Calculations on bismuth dissolved at low concentration in orthorhombic Ti2Ge3Si (C222_1, no. 20) with DFT-r2SCAN yield a bismuth heat of solution of 1.41 eV, a solution energy of Bi at the solubility limit of 1.41 eV and a volume change per Bi solute atom of 15.0 Å^3.
Calculations on the hexagonal YSi2 (11-20) surface (P6/mmm, no. 191) with DFT-r2SCAN yield a work function Φ of 3.8 eV. In experiments on YSi2 (phase not stated), the work function is 3.26 eV.
With r2SCAN+U, we obtain for orthorhombic MnAlF5 (Cmcm, no. 63) a maximum local magnetic moment of 4.19 Bohr magnetons, a magnetisation μ_0M of 0.00 T and an energy gain of the FM state over the most stable alternative spin configuration of -1 meV per magnetic atom. In experiments on MnAlF5 (phase not stated), the ordered moment is 4.05 μB (for Mn, 1.2 K).
Calculations on a cobalt-for-hafnium substitution in cotunnite HfO2 (Pnma, no. 62) with derived from HSE06, and from the study of a defect (r2SCAN, against HSE06's band edges) yield a depth of the Co acceptor level from the nearest band edge of 1.21 eV.
Calculations on Mg2NF (I41/amd) with DFT-r2SCAN yield a density of 3.11 g/cm^3, a decomposition energy (negative if stable) of 5 meV atom⁻¹ and an E_coh per atom of 4.30 eV/atom. In the lab, it shows a density of 3.07 g/cm³ (tetragonal, X-ray density, powder X-ray diffraction).
With DFT-r2SCAN, we obtain for Ta2N (P-31m) a volume per atom of 13 A^3/atom.
Calculations on trigonal CaMg2N2 (P-3m1, no. 164) with r2SCAN+U ΔSCF, scaled to measurement yield an estimated energy of the first Ce³⁺ 4f–5d absorption band of 1.82 eV.
With r2SCAN+rVV10, we obtain for the tetragonal ZrZnAl2 (212) surface (P4/mmm, no. 123) a specific surface energy of 2.0 J/m².
Calculations on rhombohedral Ta5W3 (R-3m, no. 166) (NM calculation) with DFT-r2SCAN yield a density of 17.70 g/cm^3, an E_coh per atom of 8.03 eV/atom and a density of states at the Fermi energy of 0.91 per eV per atom.
Calculations on tetragonal Nd2NiSb4 (P-4m2, no. 115) with r2SCAN+rVV10 yield a ΔE_f of -0.9 eV/atom.
Calculations on the (2-1-12) surface of Zr6N (P-31m) with r2SCAN+rVV10 yield a work function Φ of 3.3 eV.
Calculations on tellurantimony (Sb2Te3) with optB86b-vdW yield a volume per atom of 33 A^3/atom. Measurements on it find a volume of 31.24 Å³/atom (diffraction).